Crystal	Space group	Case	Functional	Remark	Mean atomic volume [A^3/atom]	expt.
CdZnGe2As4	I-4	-	CHGNet 0.3.0 (machine-learned potential)	-	25	-
trigonal NbTiSe$_2$Te$_2$	P3m1, no. 156	-	BEEF-vdW	-	26	-
tetragonal CuFe$_2$ScZr$_2$	I4mm, no. 107	+2.4% (110) biaxial strain	r²SCAN	-	17	-
NiTa3Nb2Ru6	P4mm	-	SevenNet-l3i5 (machine-learned potential)	-	16	-
rhombohedral Ag$_3$Ir$_2$	R$\bar{3}$m, no. 166	-	SevenNet-l3i5 (machine-learned potential)	-	16	-
HfSn3S6Se2	P3m1	+3% biaxial strain in the (10-10) plane	r²SCAN+D3(BJ)	-	25	-
rhombohedral W$_2$ZnLu$_2$Pb$_2$O$_{12}$	R$\bar{3}$, no. 148	-	PBEsol	-	12	-
CoPtO$_2$ delafossite	-	uniaxially strained by -3% along [1$\bar{1}$00]	r²SCAN	-	10	-
orthorhombic Cu$_2$GeS$_3$	Imm2, no. 44	+4.5% (100) biaxial strain	PBEsol	-	19	-
monoclinic ordered La$_4$PTe$_2$Se$_{0.5}$S$_{0.5}$	C2/m, no. 12	-	PET-OMat-S (machine-learned potential)	-	31	-
orthorhombic Ga$_2$AuBa	Cmcm, no. 63	-	r²SCAN	-	25	-
orthorhombic Ga$_2$SeTe$_2$	Imm2, no. 44	-	PBEsol	-	29	-
UCuSn	P63/mmc	+2% biaxial strain in the (0001) plane	r²SCAN	-	21	-
TiCoGe	Pnma	-	N12	-	13	-
rhombohedral NiCoGe$_2$Si$_2$	R3m, no. 160	under an applied pressure of 2.5 GPa	PBEsol	-	14	-
Ta3VCo2	Fmm2	-	MACE-MPA-0 (machine-learned potential)	-	15	-
Zr3O	P6322	-1.5% biaxial strain in the (11-20) plane	PBEsol	-	17	unstrained Zr3O (R-3c): volume = 17.83 Å³/atom (diffraction)
monoclinic Au$_3$Cu$_5$Co$_2$Fe$_2$	Cm, no. 8	-0.5% (001) biaxial strain	MACE-MPA-0 (machine-learned potential)	-	14	-
SC16 GaAs	-	-	bond-order (force field)	-	21	GaAs (F-43m): volume = 22.59 Å³/atom (diffraction)
triclinic Ti$_4$CuMg$_3$N$_8$	P1, no. 1	-	r²SCAN	-	11	-
monoclinic SnAlPd$_2$	P2$_1$/c, no. 14	-	PBEsol	-	17	-
tetragonal Ru$_4$CrV$_5$	P4/mmm, no. 123	-	HSE06	-	13	-
tetragonal In$_2$Au	I4/mcm, no. 140	-	r²SCAN	-	22	In2Au (Fm-3m): volume = 22.91 Å³/atom (diffraction)
MnFe6	C2/m	-	PBEsol	not the ground state; doubtful	10	-
tetragonal CdAg$_3$Y$_4$	P4/mmm, no. 123	-	PBEsol	-	23	-
hexagonal WO3	P6/mmm	+2% biaxial strain in the (11-20) plane	r²SCAN	-	16	unstrained WO3 (P6/mmm): volume = 14.99 Å³/atom (diffraction)
tetragonal Cu$_2$Pt$_3$Mo	P4/mmm, no. 123	-0.5% (001) biaxial strain	r²SCAN-L	-	14	-
tetragonal MoHf$_7$	I4/mmm, no. 139	-	PBEsol	-	20	-
rhombohedral ordered Sn$_{0.5}$Ge$_{0.5}$Se$_{0.5}$Te$_{0.5}$	R3m, no. 160	uniaxially strained by +1% along [0001]	r²SCAN+rVV10	-	27	-
tetragonal AgNaBeSiSe$_4$	I$\bar{4}$, no. 82	I$\bar{4}$ configuration, 100% heteroatomic pairs	HSE06	-	23	-
Li2BaSnO4	I-42m	-	LDA	-	13	-
tetragonal TaLaN$_2$O	P4mm, no. 99	-	SevenNet-l3i5+D3(BJ) (machine-learned potential)	-	14	-